{"formula": "TaNb2C3", "sg": "P-6m2", "xc": "PET-OMAD-S (machine-learned potential)", "lowest optical phonon at the zone centre (negative if imaginary) [cm⁻¹]": 108.5}
{"formula": "BInSb2", "sg": "P3m1, No. 156", "xc": "PET-OMAD-S (machine-learned potential)", "lowest optical phonon at the zone centre (negative if imaginary) [cm⁻¹]": 37.90}
{"formula": "HgMgS2", "sg": "P3m1", "xc": "LDA", "lowest optical phonon at the zone centre (negative if imaginary) [cm⁻¹]": 34.02}
{"formula": "HgSTeZn", "sg": "Pmm2, No. 25", "case": "+0.8% biaxial strain in the (001) plane", "xc": "Stillinger-Weber (force field)", "lowest optical phonon at the zone centre (negative if imaginary) [cm⁻¹]": 83.85}
{"formula": "O3SnZn", "sg": "R32, No. 155", "xc": "PBE+D3(BJ)", "lowest optical phonon at the zone centre (negative if imaginary) [cm⁻¹]": 90.59}
{"formula": "AsIn4P3", "sg": "P3m1, No. 156", "xc": "SevenNet-l3i5 (machine-learned potential)", "lowest optical phonon at the zone centre (negative if imaginary) [cm⁻¹]": 44.54}
{"formula": "TiO2-II", "sg": "Pbcn", "case": "+1.6% uniaxial strain along [001], other dimensions held", "expt.": "unstrained TiO2 (P42/mnm): electronic permittivity 6.34 (average over crystal directions); unstrained TiO2 (phase not stated): refractive index 2.71", "xc": "PBEsol", "lowest optical phonon at the zone centre (negative if imaginary) [cm⁻¹]": 135.5, "mean electronic relative permittivity": 7.586, "long-wavelength refractive index (mean over directions)": 2.754}
{"formula": "Mg2SbBr", "sg": "P-6m2", "xc": "PET-OMat-S (machine-learned potential)", "lowest optical phonon at the zone centre (negative if imaginary) [cm⁻¹]": 25.38}
{"formula": "HgNa4Sb2", "sg": "R-3m, No. 166", "xc": "WC", "lowest optical phonon at the zone centre (negative if imaginary) [cm⁻¹]": 26.51}
{"formula": "β-O3Te", "case": "+3.38% shear strain between [0001] and [11-20]", "xc": "MACE-MPA-0+D3(BJ) (machine-learned potential)", "lowest optical phonon at the zone centre (negative if imaginary) [cm⁻¹]": 209.9}
{"formula": "CdHg3Te4", "sg": "P-4m2", "case": "+3% shear strain between [100] and [001]", "xc": "PBEsol", "lowest optical phonon at the zone centre (negative if imaginary) [cm⁻¹]": 19.07}
{"formula": "HfSe8Sn2Zr", "case": "free-standing 2D crystal, -2.4% uniaxial strain in its plane, at right angles to a shortest lattice vector", "xc": "PBEsol", "remark": "doubtful: the k-mesh, or the interpolation on it, may be too coarse", "lowest optical phonon at the zone centre (negative if imaginary) [cm⁻¹]": -92.31}
{"formula": "C6Si3Ta2W", "sg": "P3m1, No. 156", "xc": "PET-OMAD-S (machine-learned potential)", "lowest optical phonon at the zone centre (negative if imaginary) [cm⁻¹]": 45.76}
{"formula": "CdGePSb", "sg": "R3m, No. 160", "xc": "rev-vdW-DF2", "lowest optical phonon at the zone centre (negative if imaginary) [cm⁻¹]": 29.00}
{"formula": "Cd10SSe9", "sg": "Cm, No. 8", "xc": "SevenNet-0 (machine-learned potential)", "lowest optical phonon at the zone centre (negative if imaginary) [cm⁻¹]": 24.30}
{"formula": "hexagonal BN", "case": "-0.75% biaxial strain in the (0001) plane", "xc": "rev-vdW-DF2", "lowest optical phonon at the zone centre (negative if imaginary) [cm⁻¹]": 34.25}